DFT results

When CuCNSe (space group R3m) is calculated with revTPSS, the directionally averaged hole effective mass (harmonic mean) is 0.563 m₀.

We ran ωB97X on GeHfO3 (space group R3m) and found that its calculated band gap is 9.47 eV.

We ran PBEsol0 on LiEuTeH (space group P4/nmm) and found that its magnetic moment per atom is 1.75 μB per atom.

We ran PBEsol on Pt4RhCo (space group Cmmm) (1/1 superlattice) and found that its V/N is 14.1 A^3/atom.

We ran HSE06 on Al3Ni2CoRu2 (space group R3m) (remark: doubtful: it includes the strain energy of another functional's geometry) and found that its formation energy from the elements is -0.63 eV/atom.

When CsScCdS3 (space group Cmcm) is calculated with PET-OMat-S (machine-learned potential), the Voigt–Reuss–Hill shear modulus is 15.78 GPa, the polycrystalline Young's modulus (Hill) is 39.64 GPa, the Γ-point frequency of the computational cell's topmost phonon branch is 316.0 cm-1, the isotropic Poisson ratio (VRH) is 0.256, the longitudinal wave speed c_L in a polycrystal is 3.523 km s⁻¹ and the transverse sound velocity v_t of the polycrystalline aggregate is 2.018 km s⁻¹.

We ran RPA@r2SCAN on Ru2CaSiGe (space group I4mm) and found that its formation energy from the elements is -0.57 eV/atom.

We ran PBEsol on GaInY2C2O2 (space group P3m1) (1/1 superlattice) and found that its directionally averaged hole effective mass (harmonic mean) is 0.559 m₀, its Voigt–Reuss–Hill shear modulus is 79.24 GPa, its polycrystalline Young's modulus (Hill) is 201.0 GPa, its Γ-point frequency of the computational cell's topmost phonon branch is 612.7 cm-1, its isotropic Poisson ratio (VRH) is 0.269 and its longitudinal wave speed c_L in a polycrystal is 6.448 km s⁻¹.

We ran PBEsol on CuCaBaLiO4 (space group Pmm2) (2/2 superlattice) (remark: doubtful: the gap is so narrow that the bands may be inverted) and found that its electron effective mass m* is 1.34 m₀.

When Cr2B (space group I4/mcm) is calculated with optB88-vdW, the electronic DOS in a window of about ±0.4 eV centered on the Fermi energy is 0.849 states/eV per atom.

When AuCu2S2 (space group I4/mmm) is calculated with AM05 (remark: doubtful: it includes the strain energy of another functional's geometry), the formation energy from the elements is 0.00 eV/atom.

When BiGa2Sb (space group P-4m2) (4/4 superlattice) is calculated with PET-OMAD-S (machine-learned potential), the V/N is 30.0 A^3/atom.

We ran PET-OMat-S (machine-learned potential) on Sc4As2BiSb (space group R-3m) (2/2 superlattice) and found that its V/N is 23.4 A^3/atom.

We ran r2SCAN on YSiGe (space group P6/mmm) (4 + 4 superlattice) and found that its volumetric mass density is 5.141 g/cm3, its mean nearest-neighbour distance is 2.681 Å, its unit-cell edge length a is 4.258 Å, its c-axis length is 31.20 Å, its average nearest-neighbor distance around Si (CN = 3) is 2.458 Å and its average nearest-neighbor distance around Ge (CN = 3) is 2.458 Å.

We ran r2SCAN on CuMg2Sr (space group Cmcm) and found that its V/N is 25.3 A^3/atom.

We ran LDA on Heusler SnCo2Ti and found that its electronic DOS in a window of about ±0.4 eV centered on the Fermi energy is 0.809 states/eV per atom, its spin polarization P close to the Fermi level is -14.43 % and its maximum local spin moment is 0.786 μ_B. In experiments on SnCo2Ti (Fm-3m), the ordered moment is 1.03 μB (for Co, Moment per Co).